Calculated properties

[GGA-PBEsol] SrC2 (strontium carbide) [#12]: volume = 18.8 Å³/atom; vs observed: SrC2 (I4/mmm): volume = 19.09 Å³/atom (diffraction)
[SevenNet-0+D3(BJ) (machine-learned potential)] C15H15N3O2 [#2], at 1 GPa: volume = 8.4 Å³/atom; vs observed: C15H15N3O2 (P-1) at ambient pressure: volume = 9.46 Å³/atom (120 K, diffraction)
[GGA-PBEsol] Mo3Ir2NiSi3 (molybdenum iridium nickel silicide) [#156]: volume = 15.7 Å³/atom
[HSE] YScTl2Se4 (yttrium scandium thallium selenide) [#10]: volume = 27.7 Å³/atom
[MS1] AlPO4 [#63]: volume = 9.8 Å³/atom; vs observed: AlPO4 (P3221): volume = 12.88 Å³/atom (298 K, diffraction)
[GGA-PBEsol] Na2NiS2 (sodium nickel sulfide) [#72] (remark: not the ground state): volume = 19.1 Å³/atom
[SOGGA11] V-Co-Pd compound V2Co3Pd [#5]: volume = 12.7 Å³/atom
[GGA-PBEsol] Ru-Rh-Co-Al compound RuRhCo2Al4 [#139], +0.75% biaxial strain in the (001) plane: volume = 12.4 Å³/atom
[HSE] KLiCdS2 (potassium lithium cadmium sulfide) [#12]: volume = 25.0 Å³/atom
[r²SCAN] Na2CdSiSeS3 [P2]: volume = 21.7 Å³/atom
[GGA-PBEsol] V-Ru-Co-Pt compound VRuCoPt [#47]: volume = 12.7 Å³/atom
[r²SCAN] Pb2CdSnTe4 [Cmme]: volume = 32.5 Å³/atom
[LAK] Ti-V-Mn compound TiV2Mn [#225] (remark: doubtful: a missing or small moment may come from starting with too little spin, or none): volume = 13.7 Å³/atom
[PET-MAD-S 1.6 (machine-learned potential)] Zr2Si [Pnma], -1.2% biaxial strain in the (001) plane: volume = 19.6 Å³/atom; vs observed: unstrained Zr2Si (I4/mcm): volume = 19.29 Å³/atom (diffraction)
[GGA-PBEsol] Sn2HfPbO6 (tin hafnium lead oxide) [#99]: volume = 13.8 Å³/atom
[LDA] WFeIr2 [P4/mmm]: volume = 13.3 Å³/atom
[GGA-PBEsol] Fe2CuAlC (iron copper aluminum carbide) [#123]: volume = 10.5 Å³/atom
[GGA-PBEsol] Sc-Zr-Bi compound ScZrBi [#139]: volume = 23.3 Å³/atom
[r²SCAN] VNi3Se4 (vanadium nickel selenide) [#111]: volume = 19.2 Å³/atom
[GGA-PBEsol] Fe-Co-Zn compound FeCo3Zn4 [#123]: volume = 11.7 Å³/atom
[r²SCAN] Ru2IrO6 (ruthenium iridium oxide) [#164]: volume = 9.4 Å³/atom
[r²SCAN] Sr2LuInTe4 (strontium lutetium indium telluride) [#10]: volume = 34.9 Å³/atom
[HSE] In12C2P3N [P1], +2.4% biaxial strain in the (001) plane: volume = 21.0 Å³/atom
[GGA-PBEsol] Pb2SeS [P4/mmm], +1.5% biaxial strain in the (001) plane: volume = 27.8 Å³/atom
[MACE-MPA-0 (machine-learned potential)] Rb2MnCl4 (rubidium manganese chloride) [#139]: volume = 30.5 Å³/atom; vs observed: volume = 29.40 Å³/atom (diffraction)
[rigid-ion Morse (force field)] Li10Zn4O9 [P42/nmc], +0.5% biaxial strain in the (001) plane: volume = 9.6 Å³/atom
[r²SCAN] Zr3CrSe6 [R-3]: volume = 23.4 Å³/atom
[GGA-PBEsol] Sc6InBAl4N12 [#8]: volume = 12.2 Å³/atom
[r²SCAN+D3(BJ)] C2H12Ga2N2 [P21/c], at 4 GPa: volume = 7.7 Å³/atom
[r²SCAN] Ba6Se4S [#12], -2% biaxial strain in the (100) plane: volume = 38.3 Å³/atom
[GGA-PBEsol] Ru-Ir compound RuIr8 [#139], -3% uniaxial strain along [100]: volume = 13.8 Å³/atom
[GGA-PBEsol] Y-Zn-Sn compound YZnSn [#194]: volume = 21.7 Å³/atom